Simulation summary

Experiment gives HfSe2 (P-3m1) a band gap of 1.1 eV. HSE06@PBE gives 1T-hafnium diselenide a computed energy gap of 1.03 eV.

Experiment gives bulk SnO2 (P42/mnm) a band gap of 3.47 eV (298 K). HSE06@PBE predicts that the rutile stannic oxide (001) surface [P4₂/mnm] (film thickness 6.4 Å) has a computed energy gap of 2.43 eV.

r2SCAN predicts that the Nb₂S₅ (100) surface [C2] (film thickness 7.8 Å) has a computed energy gap of 1.26 eV.

optB88-vdW gives Sn₆CuAu₂Ag₃ [R3̄] a computed energy gap of 0.00 eV.

PBE gives MnFePdNi2Pt3 [Amm2] a computed energy gap of 0.00 eV.

PBEsol gives the Ag₂BaAs₂ (100) surface [I4/mmm] (film thickness 4.5 Å) a computed energy gap of 0.00 eV.

r²SCAN0 gives Sr6N2BiSb [Fm-3m] a computed energy gap of 1.91 eV.

As measured, SnSSe (alloy, P-3m1) has a band gap of 1.59 eV (nanostructure, diffuse reflectance). HSE06@PBE predicts that Janus SnSSe has a computed energy gap of 1.58 eV.